Computed values

r2SCAN gives silver on the ruthenium site (Ag_{Ru}) in RuRhNi2Al4 (space group P4/mmm, no. 123) (1 out of 4) a substitution energy of 2.03 eV.
r2SCAN gives AgCdPS4 (space group C2, no. 5) an electron effective mass of 0.29 m_e.
HISS gives SrRh2Zn2 (space group Fmmm, no. 69) a density of states within about 0.4 eV of the Fermi level of 0.313 states/eV per atom.
SCAN+rVV10 predicts that Zn3As2O8 (space group P-1, no. 2) has an electron effective mass of 0.32 m_e.
PBEsol predicts that silicon on the aluminum site (Si_{Al}) (next to 8 Al and 4 Mo) in TaTiMo2Al12 (space group Fmmm, no. 69) (1 out of 24) has a density of states within about 0.4 eV of the Fermi level of 0.374 states/eV per atom.
HSE06 predicts that tellurium on the selenium site (Te_{Se}) in Y4CuSeS2 (space group P2/m, no. 10) (1 out of 4) has a substitution energy of 1.24 eV.
r2SCAN-L predicts that Sn5Se5S (space group C2/m, no. 12) (remark: doubtful: it includes the strain energy of another functional's geometry) has a formation energy of -0.38 eV/atom.
PBEsol gives a (110)-oriented pyrite-type PdN2 surface (6.9 Å thick layer) a computed band gap of 0.00 eV.
HISS gives arsenic on the selenium site (As_{Se}) in CuGePSe (space group R3m, no. 160) (1 out of 13) a density of states within about 0.4 eV of the Fermi level of 0.103 states/eV per atom.
HSE06 predicts that a (11-20)-oriented InBiSe2 surface (space group R3m, no. 160) (8.4 Å thick layer) has an ionization potential of 4.96 eV.
SCAN0 predicts that Ru substituting for Zn (site 2 of 4) in 8H-ZnS (space group P63mc) (1 in 24) (remark: doubtful: the run may have ended in a false, metastable or unconverged electronic or spin state) has a computed widest gap near the Fermi level of 1.246 eV and a computed gap between filled and empty levels of 0.000 eV. In the lab, undoped ZnS (8H, P63mc) shows a band gap of 3.83 eV.
r2SCAN gives a (001)-oriented CuZrF6 surface (space group C2/m, no. 12) (4.1 Å thick layer) a mean distance to the nearest neighbour of 1.898 Å, a distance between the film's outermost nuclei of 3.798 Å and a shortest distance between two atoms of 1.876 Å.
DSH predicts that silver on the silicon site (Ag_{Si}) (site 2 of 3) in SiO2 (space group C2/m, no. 12) (1 out of 12) (remark: doubtful) has a computed widest gap near the Fermi level of 5.538 eV. In experiments on undoped SiO2 (hexagonal, P3121), the band gap is 8.9 eV (direct).
HSE06 predicts that the (110) surface of FePt5Zn4 (space group P4/mmm) (6.0 Å film) has a computed band gap of 0.00 eV.
HSE12 predicts that a (100)-oriented AgCl surface (space group P4_2/mnm, no. 136) (10.6 Å thick layer) has a computed band gap of 3.13 eV. When bulk AgCl (Fm-3m) is measured, the band gap is 3.0 eV.
r2SCAN gives a substitutional strontium dopant (Sr_{Mo}) in bcc Mo (1.85% Sr substitution) a density of states within about 0.4 eV of the Fermi level of 0.600 states/eV per atom.